Simulation summary

DFT-PBE gives MoSb (P6$_{3}$/mmc, no. 194) (same cell size and shape as CrSb) a magnetic moment per atom of 0.00 μB per atom.

EAM (force field) gives WTa (P2$_{1}$/m, no. 11) a V/N of 16.8 Å³ per atom.

SCAN gives ordered Zr$_{0.2}$Ti$_{0.8}$N (Immm, no. 71) an average DOS within approximately ±0.2 eV of the Fermi level of 0.402 states/eV per atom.

DFT-PBE gives LiLaMo$_{2}$O$_{8}$ (I$\bar{4}$, no. 82) (remark: doubtful) a reciprocal of the direction-averaged inverse hole effective mass of 2.207 m_0.

MACE-MPA-0 (machine-learned potential) predicts that gamma′-AlPt$_{3}$ has an enthalpy of formation of -0.70 eV per atom. As measured, AlPt3 (P4/mbm) has a formation enthalpy of -280 kJ/mol, or -0.7255 eV/atom (quoted from the de Boer 1988 and Pretorius 1991 compilations).

DFT (LDA) gives BiGeSbTe4 (R3m) (-1.5% biaxial strain in the (0001) plane, other dimensions held) a strain energy E$_{s}$ of 4.850 meV/atom and a half-trace of the in-plane stress tensor (compression negative) of -1.770 GPa.

DFT-PBE gives Ba3HfSn2O9 (P4/mmm) a CBM effective mass of 0.23 m_0.

DFT (LDA) gives Zr2TiSnS8 (C2/m) (+2.4% biaxial strain in the (100) plane) a V/N of 21.6 Å³ per atom.

DFT-r2SCAN gives CoPdNiSi$_{6}$ (Imm2, no. 44) a first-shell Ni bond distance (max.) of 2.349 Å.

DFT-PBE gives In$_{6}$PAs$_{3}$Sb$_{2}$ (P3m1, no. 156) a cell parameter a of 4.440 Å, a lattice parameter c of 21.80 Å, a ρ of 5.301 g/cc, an average distance from each atom to its closest neighbor of 2.689 Å, a min. As–1NN distance of 2.675 Å and a first-shell As bond distance (max.) of 2.702 Å.

MACE-MPA-0 (machine-learned potential) predicts that a sheet of TiSnS4 (-1.5% biaxial strain in its plane) (remark: without LO-TO splitting) has a top zone-centre optical mode of 307 1/cm.

DFT (LDA) gives ScCu$_{2}$GaO$_{4}$ (P312, no. 149) a CBM effective mass of 0.57 m_0.

DFT-r2SCAN predicts that a 2D slab of ordered ZrS$_{1.5}$Se$_{0.5}$ has a computed energy band gap of 1.28 eV.

DFT (LDA) gives TiVI$_{6}$ (P$\bar{3}$1m, no. 162) a computed energy band gap of 0.00 eV.

GFN1-xTB (tight binding) gives TaMo$_{3}$S$_{8}$ (Pmm2, no. 25) (-2.4% axial strain in the [001] direction) (remark: doubtful: it relaxed to a cell whose proportions differ from the given one's by over 8%) a V/N of 17.1 Å³ per atom.

DFT-PBE gives Cu$_{2}$MgSiO$_{4}$ (P$\bar{3}$m1, no. 164) (pressure: 9 GPa) a cell parameter a of 2.870 Å, a lattice parameter c of 11.55 Å, a ρ of 4.907 g/cc, an average distance from each atom to its closest neighbor of 1.830 Å, a min. Si–1NN distance of 1.877 Å and a first-shell Si bond distance (max.) of 1.877 Å.

PBE+U predicts that TlVF4 (C2/c) has a V/N of 16.5 Å³ per atom.

LAK gives CsMnBi (P4/nmm) a magnetic moment per atom of 0.00 μB per atom.

EAM (force field) gives Fe$_{6}$CoPt$_{5}$ (P4/mmm, no. 123) (remark: without LO-TO splitting) a top zone-centre optical mode of 258 1/cm.

PET-OMat-S (machine-learned potential) predicts that Sr$_{2}$PdAu$_{3}$Ge$_{4}$ (Ibam, no. 72) (Ibam configuration, 25% heteroatomic pairs) has a ΔE vs. C222 order of -5.630 meV/atom.

DFT-PBEsol predicts that InGaSeTe (Ima2, no. 46) (ε$_{biax}$ = +2% in the (001) plane, all other strains zero) has a computed energy band gap of 0.00 eV.

DFT-PBE gives Pb$_{2}$HgS$_{2}$Se (P3m1, no. 156) (remark: doubtful: the gap is so narrow that the bands may be inverted) a CBM effective mass of 0.21 m_0.

DFT-PBEsol predicts that SiC (P$\bar{6}$m2, no. 187) has an enthalpy of formation of 0.96 eV per atom. Experiment gives SiC (cubic, beta, F-43m) a formation enthalpy of -65.3 kJ/mol (298.15 K).

RPBE predicts that K$_{2}$PtH$_{6}$ (Fm$\bar{3}$m, no. 225) has a one-third of the trace of the high-frequency dielectric tensor of 2.763, a directionally averaged long-wavelength refractive index of 1.662 and a birefringence (n$_{e}$ − n$_{o}$) of 0.000.